Computed values

r2SCAN meta-GGA run on cubic Be₃ZnTe₄ [P4̄3m] finished: Γ-point frequency of the computational cell's topmost phonon branch = 493.0 cm^-1, mixing energy relative to ZnTe and BeTe in the F4̄3m structure = 17.36 meV atom⁻¹
N12 run on Ti3Fe2Zn [P4/mmm] finished: average volume per atom = 13.3 A^3/atom
DFT (PBEsol) run on Al2TeSe4 [I4/m] finished: K_0 = 24 GPa
r²SCAN+SOC run on tetragonal Sr₂Fe₂OS₂Cl₂ [I4/mmm], uniaxial strain ε = +2% along [001] finished: computed E_gap = 0.00 eV
PBEsol+DMFT run on monoclinic TiSnS₃Se [Cm] finished: max. long-lived d moment (PM state) = 0.063 μB, largest instantaneous d-shell magnetic moment = 1.424 μB, ratio of the quasiparticle effective mass to the band mass = 1.027
DFT (PBEsol) run on trigonal ordered Mg₀.₅Hg₀.₅Te [P3m1] finished: Voigt–Reuss–Hill shear modulus = 12.02 GPa, polycrystalline Young's modulus (Hill) = 32.67 GPa, c11 = 57.07 GPa, c12 = 33.30 GPa, c13 = 25.97 GPa
HSE06 hybrid DFT run on Cs6Te2SeS [P3], on the lattice of Fr6Te2SeS finished: computed smallest valence-to-conduction band gap at the same k-point = 2.729 eV
r2SCAN meta-GGA run on Ba2Sr2AsSbCl2 [P2/m] finished: electron effective mass = 0.44 m₀
DFT (PBEsol) run on HfPt2Cu [I4/mmm] (remark: without LO-TO splitting) finished: top zone-centre optical mode = 177 cm^-1
HSE06 hybrid DFT run on Hf3Te2Se [R32] (remark: without LO-TO splitting) finished: top zone-centre optical mode = 203 cm^-1
B3LYP run on orthorhombic K₂Li₂TiSe₄ [C222], shear strain of +1.5% between the [100] and [001] directions finished: computed smallest valence-to-conduction band gap at the same k-point = 3.076 eV
MACE-MPA-0 (machine-learned potential) run on orthorhombic Cs₂AuAs [Cmcm], under 2 GPa pressure finished: average volume per atom = 34.5 A^3/atom
HISS+SOC run on rhombohedral PdAu₂Sn₄ [R3̄m], +3% strain along the [0001] axis, no transverse cell relaxation finished: DOS near E_F (about ±0.2 eV) = 0.358 states/eV per atom, strain energy = 8.067 meV atom⁻¹, longitudinal stress in uniaxial tension (+) or compression (−) = 3.661 GPa
HSE06 hybrid DFT run on Rb3KTe2 [P-4m2] finished: average volume per atom = 50.7 A^3/atom
DFT (PBEsol) run on monoclinic BaCaNi [P2₁/m], uniaxial strain ε = +1% along [100] finished: strain energy = 0.198 meV atom⁻¹, longitudinal stress in uniaxial tension (+) or compression (−) = 0.182 GPa
PET-OMat-S (machine-learned potential) run on monoclinic Mo₂WRu₃Ni₆ [C2/m], -2.4% equibiaxial strain in (001) finished: strain energy = 23.61 meV atom⁻¹, half-trace of the in-plane stress tensor (compression negative) = -13.07 GPa
HSE06 hybrid DFT run on trigonal Ba₃Sc₂ZrO₉ [P3̄m1], +4.5% equibiaxial strain in (112̄0) finished: computed E_gap = 0.00 eV
vdW-DF3-opt2 run on orthorhombic RbNa₂AgO₂ [Pnnm] finished: average volume per atom = 18.9 A^3/atom
DFT (PBEsol) run on tetragonal Ag₂ZnCl₄ [I4̄] finished: electron effective mass = 0.35 m₀
DFT (PBEsol) run on trigonal HgAlTeBr [P3m1] finished: lowest optical phonon frequency at Γ (imaginary shown as negative) = 22.43 cm^-1, mean high-frequency relative permittivity = 5.881, zero-frequency electronic refractive index (directional average) = 2.425, double refraction (n_e − n_o) = -0.115
r2SCAN meta-GGA run on Sr2OsRuFe2Si4 [C222] (remark: not the ground state) finished: lowest optical phonon frequency at Γ (imaginary shown as negative) = 97.55 cm^-1
SevenNet-0 (machine-learned potential) run on hexagonal SrSi₄O₉ [P6̄c2] finished: c44 = 59.08 GPa, Γ-point frequency of the computational cell's topmost phonon branch = 1130 cm^-1, Poisson's ratio ν_H in the Hill approximation = 0.281, longitudinal acoustic velocity (polycrystalline average) = 7.989 km/s, polycrystalline shear wave velocity = 4.412 km/s, Debye temperature from elastic wave velocities = 634.8 K
DFT (PBEsol) run on tetragonal BaS₃ [P4̄2₁m], +1% equibiaxial strain in (001) finished: computed smallest valence-to-conduction band gap at the same k-point = 1.317 eV; vs experimental value: BaS3 (P-421m): optical gap 2.6 eV (give or take 0.1, at room temperature, from a Tauc plot of transmittance, on a polycrystalline film)
DFT (PBEsol) run on trigonal MoMn₂O₆ [P3̄1m] (remark: doubtful) finished: lowest optical phonon frequency at Γ (imaginary shown as negative) = 240.4 cm^-1
r2SCAN meta-GGA run on BeZn5Te6 [P3m1] (remark: doubtful) finished: directionally averaged lattice thermal conductivity κ_L at 300 K = 15.47 W/mK, phonon thermal conductivity perpendicular to the c-axis at 300 K = 16.71 W/mK, average κ_L at 300 K (isotopically pure) = 16.08 W/mK
r2SCAN meta-GGA run on tetragonal MgTiCu₂ [P4/mmm] finished: ΔE_f = -0.08 eV per atom
DFT (PBEsol) run on tetragonal WPd₃ [I4/mmm], under 10 GPa pressure finished: DOS near E_F (about ±0.2 eV) = 0.626 states/eV per atom, ⟨v_F⟩ = 4.083 10⁵ m/s
r2SCAN meta-GGA run on In2B2PAs3 [Cm] finished: ΔE_f = 0.09 eV per atom
DFT (PBEsol) run on tetragonal LiBiF₄ [I4₁/amd] finished: lowest optical phonon frequency at Γ (imaginary shown as negative) = -138.0 cm^-1, mean high-frequency relative permittivity = 2.956, zero-frequency electronic refractive index (directional average) = 1.719, double refraction (n_e − n_o) = 0.073
r2SCAN meta-GGA run on rhombohedral NaLi₂AsBr₆ [R3̄] finished: ΔE_f = -1.33 eV per atom
DFT (PBEsol) run on WP2 [C2/m], +3% uniaxial strain along [100] finished: DOS near E_F (about ±0.2 eV) = 0.309 states/eV per atom, strain energy = 15.37 meV atom⁻¹, longitudinal stress in uniaxial tension (+) or compression (−) = 10.97 GPa
HSE06 hybrid DFT run on trigonal Pb₂SnSSe₂ [P3̄m1] finished: computed E_gap = 0.41 eV